TaWMo2Se8 in P3m1 was studied in GFN1-xTB (tight binding) (remark: doubtful: it relaxed to a cell whose proportions differ from the given one's by over 8%), where its average volume per atom equals 19.3 Å3/atom. vacancy-ordered double perovskite cesium tin(IV) chloride (+2.4% uniaxial strain parallel to [001]) was studied in GGA-PBEsol, where its εs equals 6.2. Within GGA-PBEsol, Sc2Ti2O7 in C2/m (+1.5% uniaxial strain parallel to [100]) is found to have an average volume per atom of 13.0 Å3/atom. Within PBE+D3, Ga5PSb4 in R3m (remark: doubtful: it includes the strain energy of another functional's geometry) is found to have a heat of formation of -0.17 eV per atom. Within rVV10, SbBN2 in C2/m (+1.2% biaxial strain parallel to (100)) is found to have an average volume per atom of 14.3 Å3/atom. Within MEAM (force field), B2 AlPd in Pm-3m (-0.8% uniaxial strain parallel to [110]) is found to have an average volume per atom of 13.2 Å3/atom. Within r²SCAN, ZrN in P63/mmc (-0.8% biaxial strain in the (0001) plane) (remark: without LO-TO splitting) is found to have a highest Γ-point phonon frequency of 623 cm-1. Within GGA-PBE, Pd4GeSi3 in Pm (-1% uniaxial strain parallel to [100]) is found to have an average volume per atom of 15.4 Å3/atom. AlBN2 in P3m1 (under an applied pressure of 4 GPa) was studied in PBEsol+D3(BJ), where its computed VBM–CBM gap equals 3.95 eV. Within LDA, CrTiC2 in R-3m (remark: doubtful) is found to have a N(E) within ~0.2 eV of EF of 0.506 states/eV per atom and a Fermi velocity averaged over the Fermi surface of 2.753 10⁵ m/s. Mn3Co2NiSi6 in Cmmm was studied in MACE-MPA-0 (machine-learned potential), where its average volume per atom equals 13.2 Å3/atom. Within GGA-PBEsol, MnFePd3Pt3 in Amm2 is found to have a theoretical density of 14.76 g/cm^3, a mean nearest-neighbor separation of 2.707 Å, a cell parameter a of 3.856 Å, a b of 7.692 Å, a cell length c of 7.702 Å and an average Pt-site bond length (12 nearest neighbors) of 2.722 Å. GaAl5N6 in P3m1 was studied in GGA-PBE (remark: doubtful: it includes the strain energy of another functional's geometry), where its heat of formation equals -1.22 eV per atom. ZnSnO2 in Pmm2 was studied in PBEsol+D3(BJ), where its computed VBM–CBM gap equals 1.24 eV. Hf2SSe3 in P3m1 (+2.4% [11-20] uniaxial strain, lateral dimensions fixed) was studied in HSE06, where its computed VBM–CBM gap equals 1.18 eV. In the lab, unstrained Hf2SSe3 (alloy, P-3m1) shows a band gap of 1.35 eV (300 K, optical absorption edge). Ni3Au5 in P4mm was studied in PET-OMat-S (machine-learned potential), where its softest optical mode frequency at q = 0 (negative if unstable) equals 37.49 cm-1. HgZnTe2 in P63mc was studied in WC, where its average volume per atom equals 31.1 Å3/atom. Within GGA-PBEsol, In2Al4As4BiP in P3m1 (at 6 GPa) is found to have a N(E) within ~0.4 eV of EF of 0.145 states/eV per atom. Within r2SCAN+rVV10, VSnS2Se2 in P3m1 (-1.6% biaxial strain parallel to (0001)) is found to have a N(E) within ~0.2 eV of EF of 0.326 states/eV per atom, a degree of spin polarisation around EF of 72.80 % and a max. atomic spin moment ms of 1.357 μ_B. GeSi2O6 in C2 (+1% biaxial strain parallel to (010)) was studied in GGA-PBE, where its conduction-band effective mass equals 0.55 mₑ. Within GGA-PBEsol, HfZrV2O8 in P422 is found to have a heat of formation of -2.97 eV per atom. RbAgO in P4/nmm was studied in r²SCAN, where its conduction-band effective mass equals 0.73 mₑ. A 2D slab of SbVC2 (+2.4% equibiaxial in-plane strain) was studied in r²SCAN (remark: doubtful), where its electron affinity χ equals 5.29 eV. Within GGA-PBE, Al7P2As5 in R3m (+0.5% biaxial strain parallel to (0001)) is found to have a hole effective mass mh* harmonically averaged over directions of 0.266 mₑ.